When rock-salt strontium monotelluride (Fm3̄m) (uniaxial [111] strain of +1%) is calculated with PBE, the strain energy is 0.430 meV atom⁻¹ and the uniaxial stress σ (positive in tension) is 0.389 GPa.
We ran rSCAN on Ga3As2Sb (P3m1) and found that its formation energy per atom is -0.35 eV atom⁻¹.
We ran MACE-MPA-0 (machine-learned potential) on monoclinic ordered Sn₀.₅Si₀.₅O₂ (C2) ((010)-plane biaxial strain: +2%) and found that its V/N is 19.3 Å³/atom.
We ran HSE06@PBE on Be3Zn3S4Se2 (Cm) (-0.5% uniaxial strain along [001]) and found that its calculated band-gap energy is 3.94 eV.
When tetragonal O₈Ti₃V (P4̄m2) (at 2.5 GPa) is calculated with PBE, the net magnetic moment μ is 0.08 μ_B/atom.
When InAlN2 (Cm) (+1.6% biaxial strain in the (001) plane) is calculated with PBEsol (remark: without LO-TO splitting), the highest phonon wavenumber at q = 0 (without LO–TO splitting) is 742 cm⁻¹.
When trigonal ordered Mg₀.₅Zn₀.₅O (P3m1) is calculated with GW (G0W0 from PBE), the calculated direct band gap is 3.384 eV. In experiments on Mg0.5Zn0.5O (alloy, P63mc), the band gap is 4.5 eV (film).
When a sheet of Cr2F3Cl3 is calculated with r²SCAN, the max. atomic spin moment ms is 2.869 μB.
We ran PBEsol on tetragonal Cr₂N₂NbW (P4/nmm) (P4/nmm configuration, 0% heteroatomic pairs) and found that its calculated band-gap energy is 0.00 eV.
We ran AM05 on hexagonal FePPt (P6̄2m) and found that its net magnetic moment μ is 0.79 μ_B/atom.
We ran MACE-MPA-0 (machine-learned potential) on HfTaNbN3 (Cm) and found that its wavenumber of the lowest-lying optical phonon at the Brillouin zone centre (negative if imaginary) is 105.6 cm⁻¹.
We ran PBEsol on tetragonal HfN₂V (P4/mmm) (non-spin-polarized) and found that its V/N is 10.1 Å³/atom.
When monoclinic ordered AlP₀.₂₅As₀.₅Sb₀.₂₅ (Pm) (uniaxial [001] strain of +2.4%) is calculated with PBEsol, the maximum first-shell As–neighbour separation r_max is 2.515 Å and the mean transverse normal strain is -0.650 %.
We ran GFN1-xTB (tight binding) on a nanosheet of ordered MoS₁.₅Se₀.₅ (biaxially strained in plane by +1.2%) and found that its strain energy is 2.890 meV atom⁻¹ and its average in-plane stress (tensile positive) is 1.203 N/m.
We ran PET-OMat-S (machine-learned potential) on rhombohedral COTiZn (R3m) and found that its V/N is 12.7 Å³/atom.
When In6Ga2Te7S (Amm2) (at 3 GPa) is calculated with r²SCAN, the maximum first-shell In–neighbour separation r_max is 3.512 Å and the ΔV/V0 is -10.09 %.
When rhombohedral ordered Sn₀.₂Si₀.₈C (R3m) is calculated with PBE+D3, the me* is 0.37 mₑ.
We ran HSE03 on ZrSiO4 (Cmmm) and found that its calculated band-gap energy is 2.81 eV. In experiments on ZrSiO4 (phase not stated), the band gap is 6.5 eV (approximate).
When AuO2F6 (P-1) (-3% uniaxial strain along [100], other dimensions held) is calculated with PBEsol+D3(BJ) (remark: doubtful: the average over energy may be far from the value at the Fermi level itself, and can even change the other way), the DOS within ~0.2 eV of EF is 0.883 states/eV per atom.
We ran rev-vdW-DF2 on K2TaNbO6 (R3m) (-2.25% biaxial strain in the (0001) plane, other dimensions held) and found that its strain energy is 18.01 meV atom⁻¹ and its avg. in-plane stress (+ = tension) is -10.15 GPa.
We ran SevenNet-0+D3(BJ) (machine-learned potential) on NaAsNF (R3m) and found that its V/N is 12.9 Å³/atom.
We ran PBEsol on orthorhombic CuLaO₃Rb (Imm2) and found that its lattice parameter a is 3.659 Å, its b is 4.057 Å, its lattice parameter c is 12.30 Å, its ρ_calc is 6.110 g/cc, its average distance from each atom to its closest neighbor is 2.103 Å and its shortest La nearest-neighbour distance is 2.231 Å.
When a sheet of WMoTe4 is calculated with PBE0@PBE, the electron affinity is 3.07 eV.
When Cu2AlGaO4 (P-3m1) (-2.4% biaxial strain in the (10-10) plane, other dimensions held) is calculated with PBE, the average distance from each atom to its closest neighbor is 1.858 Å, the shortest Ga nearest-neighbour distance is 1.962 Å and the maximum first-shell Ga–neighbour separation r_max is 1.981 Å.
When orthorhombic Br₂F₂Ti (Cmmm) ((010)-plane biaxial strain: +2%) is calculated with LDA, the calculated band-gap energy is 0.47 eV.
We ran PBEsol on orthorhombic FeNi₂Pt (Pmma) and found that its DOS within ~0.2 eV of EF is 0.749 states/eV per atom, its spin polarisation of the electronic states near the Fermi level is -54.78 % and its max. atomic spin moment ms is 2.987 μB.
When trigonal C₂Hf₂NZr (P3̄m1) (lattice parameters set to Hf₂TaC₂N values) is calculated with PBEsol, the calculated band-gap energy is 0.00 eV.
When GaP (gallium(III) phosphide) (lattice parameters set to InP values) is calculated with PET-OMat-S (machine-learned potential), the longitudinal wave velocity of the polycrystalline aggregate is 4.434 km/s, the transverse elastic wave velocity in the polycrystal is 3.236 km/s and the Debye temperature ΘD from the average sound velocity is 348.8 K. Experiment gives unstrained GaP (zincblende, F-43m) a Debye temperature of 456 K.
We ran PET-MAD-S 1.6 (machine-learned potential) on orthorhombic ordered Mg₀.₅Cd₀.₅Se₀.₂₅Te₀.₇₅ (Amm2) and found that its wavenumber of the lowest-lying optical phonon at the Brillouin zone centre (negative if imaginary) is 29.76 cm⁻¹.
When monoclinic Ag₃CuIn₂Sn₂ (Pm) ((100)-plane biaxial strain: +0.8%) is calculated with PET-OMat-S (machine-learned potential), the strain energy is 0.257 meV atom⁻¹ and the avg. in-plane stress (+ = tension) is 0.239 GPa.
When Zn2CdSe3 (Cmc21) (on the lattice of Zn2CdS3) is calculated with HSE06@PBE, the calculated band-gap energy is 2.57 eV.
When a nanosheet of PbSe (lead(II) selenide) is calculated with HSEsol (remark: doubtful), the electron affinity is 2.58 eV.